Calculated properties

| crystal | space group | experimental value | functional | remark | net magnetic moment μ [Bohr magnetons per atom] |
|---|---|---|---|---|---|
| LiMnVO<sub>4</sub> | Cmcm, orthorhombic | - | HSE06 | - | 0.00 |
| Li2MgSnS4 | Pmn21 | - | r²SCAN+rVV10 | - | 0.00 |
| La<sub>5</sub>IrSe<sub>4</sub> | I4/mmm, tetragonal | - | r²SCAN | - | 0.00 |
| RbYMnTe<sub>3</sub> | Cmcm, orthorhombic | - | r²SCAN+rVV10 | - | 0.00 |
| Sc<sub>3</sub>AsTe<sub>3</sub> | I4<sub>1</sub>32, cubic | - | r²SCAN+rVV10 | - | 0.00 |
| VTe<sub>3</sub> | Cmcm, orthorhombic | - | r²SCAN+rVV10 | - | 0.00 |
| Ba4Mn3O10 | Cmce | - | r²SCAN+U | - | 0.00 |
| BiZn<sub>8</sub>In<sub>7</sub>Al<sub>8</sub>O<sub>32</sub> | C2/m, monoclinic | - | r²SCANh | - | 0.00 |
| LiCaNi2As2 | P-3m1, No. 164 | - | r²SCAN | - | 0.00 |
| calcite-type titanium borate | R-3c, rhombohedral | - | r²SCAN | the magnetic order is undecided | 0.20 |
| CaInN | P4/nmm | - | r²SCAN | - | 0.00 |
| CdSn<sub>2</sub>As<sub>2</sub> | R-3m, rhombohedral | - | r²SCANh | - | 0.00 |
| CaZrGe<sub>2</sub>O<sub>7</sub> | C2, monoclinic | - | HSE06 | - | 0.00 |
| HgMnTeO<sub>6</sub> | P312, trigonal | - | r²SCAN+U | - | 0.33 |
| RaCd<sub>2</sub>V<sub>2</sub>O<sub>8</sub> | I4<sub>1</sub>/acd, tetragonal | - | r²SCAN+U | - | 0.00 |
| ErY<sub>7</sub>Ta<sub>24</sub>N<sub>48</sub> | Cm, monoclinic | - | r²SCANh | 4f moments left out | 0.00 |
| LaBi3Ni4O12 | P1 | - | r²SCAN+U | - | 0.00 |
| Bi<sub>8</sub>ZrAs<sub>7</sub>S<sub>24</sub> | P1, triclinic | - | r²SCAN+rVV10 | - | 0.00 |
| ordered NaI<sub>0.5</sub>Cl<sub>0.5</sub> | R-3m, rhombohedral | - | r²SCAN+rVV10 | - | 0.00 |
| Cs24LaPr7Sb16O48 | P-3m1 | - | r²SCAN | 4f moments left out | 0.00 |
| NaBa<sub>17</sub>Cr<sub>12</sub>S<sub>36</sub> | C2, monoclinic | - | HSE06 | the magnetic order is undecided | 0.02 |
| Na<sub>2</sub>Nd<sub>2</sub>PtO<sub>6</sub> | C2, monoclinic | - | r²SCAN | 4f moments left out | 0.00 |
| CaMg4Zn2 | P42/mnm | - | r²SCAN+rVV10 | - | 0.00 |
| Rb<sub>4</sub>HgP<sub>2</sub> | R-3m, rhombohedral | - | r²SCAN | - | 0.00 |
| HgZnTe2 | P-4m2 | - | GGA-PBEsol | - | 0.00 |
| La<sub>4</sub>Ir<sub>2</sub>I | R-3m, rhombohedral | - | r²SCAN+rVV10 | - | 0.00 |
| FeNb<sub>3</sub>Se<sub>6</sub> | P6<sub>3</sub>22, hexagonal | - | r²SCAN | - | 0.00 |
| Sr7Mg16HgP16 | Cm | - | r²SCANh | - | 0.00 |
| silver indium sulfide (AgInS<sub>2</sub>) | Pna2<sub>1</sub>, orthorhombic | - | r²SCAN | - | 0.00 |
| Fe<sub>3</sub>Co<sub>3</sub>Si<sub>2</sub> | R3m, rhombohedral | Fe1.5Co1.5Si (alloy, Fm-3m): saturation moment per atom = 1.405 μB (1.8 K, SQUID magnetometry) | r²SCAN | - | 1.38 |
| Ba<sub>2</sub>ZnSi<sub>2</sub>O<sub>7</sub> | C2/c, monoclinic | - | r²SCAN+rVV10 | - | 0.00 |
| tristrontium aluminate (Sr<sub>3</sub>Al<sub>2</sub>O<sub>6</sub>) | I4/mmm, tetragonal | - | r²SCAN+rVV10 | - | 0.00 |